At the PBE level, Cs2PdCl4 (space group P4/mmm, tetragonal) shows a net magnetization of 0.00 μB per atom.
According to r2SCAN+rVV10, (ClO2F)4(Cl2) (space group P-1) has a net magnetization of 0.00 μB per atom.
At the PBE level, TmPd4In3 (space group Im-3m) (remark: 4f moments left out) shows a net magnetization of 0.00 μB per atom.
At the r2SCAN level, Ni2SiAs (space group P21/m, monoclinic) shows a calculated bandgap energy of 0.00 eV.
According to r2SCAN, LaHg2 (space group P6/mmm, hexagonal) has an enthalpy of formation of -0.58 eV/atom.
According to HSE06, double perovskite La2NiRuO6 has a V/N of 12.3 Å^3/atom. As measured, it has a volume of 12.28 Å³/atom (diffraction).
At the r2SCAN level, LiV2Cl6 (space group P-31c, trigonal) shows a net magnetization of 0.56 μB per atom.
At the PBE level, GaSCl (space group I41md, tetragonal) shows a V/N of 25.9 Å^3/atom.
At the r2SCAN level, AgAuF5 (space group P-1, triclinic) shows a largest atomic magnetic moment of 0.36 μB, a Js of 0.00 T and a magnetic energy difference ΔE = E_other − EFM (lowest-energy other order) of -40 meV per magnetic atom.
At the HSE06 level, Mg2P2Se6 (space group R-3, rhombohedral) shows a calculated Eg^dir of 3.01 eV.
According to r2SCAN+rVV10, RbVCl3 (space group P63/mmc, hexagonal) has a net magnetization of 0.00 μB per atom.
At the r2SCAN+rVV10 level, ZnCN2 (space group P3121, trigonal) shows an enthalpy of formation of -0.13 eV/atom.
According to r2SCAN, LuZr4Pb3Se (space group P-31m) has a net magnetization of 0.06 μB per atom.
According to HSEsol, PbBr2 (space group P21/c) has an enthalpy of formation of -0.98 eV/atom. Measurements on PbBr2 (PbCl2 type, Pnma) find a formation enthalpy of -66.2 kcal/mol (298 K).
According to PBE, MnFe2CoB4 (space group Pm) has a largest atomic magnetic moment of 1.59 μB, a Js of 0.78 T, a Fermi-level spin polarization magnitude of 71 % and a magnetic energy difference ΔE = E_other − EFM (lowest-energy other order) of 5 meV per magnetic atom.
According to r2SCAN, La2Pt (space group Pnma, orthorhombic) has a D_calc of 9.04 g cm⁻³, a formation energy ΔEcp relative to the most competing phases of 15 meV per atom, an energy of cohesion of 5.41 eV/atom and a total density of states (TDOS) at EF of 1.00 per eV per atom.
According to PBE, Rb2NaGdF6 (space group Fm-3m, cubic) has a V/N of 18.8 Å^3/atom.
According to PBEsol+U+V (U and V by linear response), alpha-CoSO4 has a largest atomic magnetic moment from PBEsol+U+V of 2.62 μB.
According to DD-RSH-CAM with spin-orbit coupling, CdS2O7 (space group C2, monoclinic) has a calculated bandgap difference (lowest direct − fundamental, DD-RSH-CAM) of 0.18 eV.
At the r2SCAN level, Li5OCl3 (space group Cmcm, orthorhombic) (spin-paired calculation) shows a calculated bandgap energy of 4.61 eV.
According to r2SCAN, LiNiN (space group P4/mmm, tetragonal) has a rigidity modulus of 52 GPa and a Young's modulus E of 132 GPa.
According to r2SCAN+U+rVV10, NbV2Cl6 (space group P-31c, trigonal) has a largest atomic magnetic moment of 2.44 μB, a Js of 0.00 T and a magnetic energy difference ΔE = E_other − EFM (lowest-energy other order) of -181.2 meV per magnetic atom.
At the r2SCAN level, FeCo2Zn (space group Fm-3m) shows a D_calc of 8.71 g cm⁻³, an energy of cohesion of 3.95 eV/atom and a total density of states (TDOS) at EF of 0.897 per eV per atom.
At the HSE06 level, beta-Cd(OH)2 shows a calculated Eg^dir of 3.85 eV.